With r2SCAN+rVV10, we obtain for F8InNi2 (C2/m) (remark: not the ground state) a density of states within about 0.4 eV of the Fermi level of 0.289 states/eV per atom, a spin polarisation near the Fermi level of -89.99 % and a largest spin moment on one atom of 2.012 μB.

With r2SCAN, we obtain for β-Ga2Se3 a volume of 25 Å³ per atom. When Ga2Se3 (Cc) is measured, the volume is 24.56 Å³/atom (diffraction).

Calculations on Ba2SeH2 (P-3m1) with r2SCAN yield a static dielectric constant of 10.

Calculations on Ba4Pt (Pm-3m) with SevenNet-0 (machine-learned potential) yield a bulk modulus of 18 GPa.

Calculations on Ba5P4 (Cmce) (+1.5% biaxial strain parallel to (001)) with r2SCAN yield a lattice constant a of 16.88 Å, a lattice constant b of 8.522 Å, a lattice constant c of 8.409 Å, a density of 4.452 g/cm³, a mean distance to the nearest neighbour of 3.043 Å and a shortest distance from Ba to its first shell of neighbours of 3.248 Å. Experimentally, Ba5P4 (Cmce) has a = 16.521, b = 8.342, c = 8.422 Å (on the paper's own axes).

With PBEsol, we obtain for ordered Ga0.4Al0.6N (R3m) (under 6 GPa pressure) (remark: without LO-TO splitting) a highest zone-center phonon frequency of 852 cm⁻¹.

Calculations on Ta2V2WMo (P4mm) with PET-OMat-S (machine-learned potential) yield an elastic constant C44 of 27.73 GPa, a Poisson's ratio (Hill average) of 0.405, a longitudinal speed of sound in a polycrystal of 4.498 km/s, a transverse speed of sound in a polycrystal of 1.800 km/s and an elastic Debye temperature of 241.7 K.

Calculations on GeO6Pb3 (R-3) with TPSS yield a hole mass (harmonic mean over directions) of 1.051 m_e.

With PBEsol, we obtain for Mg2PbSnSe4 (Pmm2) (remark: without LO-TO splitting) a highest zone-center phonon frequency of 227 cm⁻¹.

With MACE-MPA-0 (machine-learned potential), we obtain for BeZn4SSe4 (R3m) a formation energy of -0.7 eV per atom.

Calculations on CCsFO3Pb (P-6m2) with r2SCAN+D3(BJ) yield a computed band gap of 3.9 eV. As measured, it has an optical gap of 4.15 eV (at an unstated temperature, by UV-visible diffuse reflectance).

With BEEF-vdW, we obtain for CaLaRhPd (C2) a volume of 24 Å³ per atom.

Calculations on AlGaSe6Zn3 (R3m) with BEEF-vdW yield a formation energy of -0.6 eV per atom.

Calculations on BeKP2Rb3 (R3m) with LDA yield a formation energy of -0.4 eV per atom.

Calculations on Y2Sc3In2N7 (R3m) (-1.5% biaxial strain in the (0001) plane) with PBEsol yield a volume of 12 Å³ per atom.

Calculations on La3O4Br (P4/mmm) with PBEsol yield an elastic constant C33 of 68.13 GPa, an elastic constant C44 of 2.57 GPa and a Poisson's ratio (Hill average) of 0.351.

With r2SCAN, we obtain for N3Y2Zr (P-3m1) (under 8 GPa pressure) a lattice constant a of 3.325 Å, a lattice constant c of 8.219 Å, a density of 6.565 g/cm³, a mean distance to the nearest neighbour of 2.330 Å, a shortest distance from Y to its first shell of neighbours of 2.372 Å and a longest distance from Y to its first shell of neighbours of 2.418 Å.

With HSE06, we obtain for GaRh (Pm-3m) (with the lattice vectors of CoGa) a computed band gap of 0.0 eV.

With HSE06, we obtain for O4ScTa (I41/amd) a volume of 13 Å³ per atom.

With r2SCAN+rVV10, we obtain for BiCa3N (P63/mmc) a formation energy of -1.2 eV per atom.

Calculations on Cu2HgS3SnTe (Cm) with HSE06 (remark: doubtful) yield a computed band gap of 0.6 eV.

With HSEsol, we obtain for LiAgAl2Se4 (I-4) a computed smallest direct gap of 3.152 eV, a shear modulus (Hill average) of 19.70 GPa, a Young's modulus (Hill average) of 52.32 GPa, an elastic constant C11 of 69.40 GPa, an elastic constant C12 of 39.16 GPa and an elastic constant C13 of 43.82 GPa.

Calculations on AsB4P2Sb (P3m1) with WC (remark: doubtful: the gap is so narrow that the bands may be inverted) yield a hole mass (harmonic mean over directions) of 0.331 m_e.

With HSE06, we obtain for NbRu4Sc (F-43m) (with the lattice vectors of ScNbCo4) a computed band gap of 0.0 eV.